intermetallic Zr4CuAg (P4/mmm) by rMS-RPBEl -> volume 20 Å³ per atom
Ge2LaPdSi (I4mm), (100) biaxial strain, ε = -1% by MACE-MPA-0 (machine-learned potential) -> volume 20 Å³ per atom
W2Rh2CuAl3 (P4mm) by PBEsol -> volume 14 Å³ per atom
C54 Ge2Ti, (001) biaxial strain, ε = -1% by HSE03 -> volume 16 Å³ per atom [expt.: unstrained Ge2Ti (Fddd): volume = 15.97 Å³/atom (diffraction)]
GaO (gallium oxide) (Immm) by PET-OMat-S (machine-learned potential) -> volume 14 Å³ per atom
ScInN2 (scandium indium nitride) (Pmmn), under 4 GPa by PET-OMAD-S (machine-learned potential) -> volume 12 Å³ per atom
Sr2AgO2Cl (R-3m) by r²SCAN -> volume 22 Å³ per atom
Sc2RuAl (P4/mmm), at 1.5 GPa by SCAN -> volume 18 Å³ per atom
intermetallic Zr2In (I4/mmm) by LDA -> volume 21 Å³ per atom
CaMg2As2 (P-3m1) by PET-MAD-S 1.6 (machine-learned potential) -> volume 23 Å³ per atom [expt.: volume = 23.26 Å³/atom (diffraction)]
Cd3STe2 (Imm2) by PET-OMAD-S (machine-learned potential) -> volume 31 Å³ per atom
CN2Zn (R-3m), (11-20) biaxial strain, ε = -1.6% by r²SCAN -> volume 10 Å³ per atom [expt.: unstrained CN2Zn (I-42d): volume = 13.16 Å³/atom (293 K, diffraction)]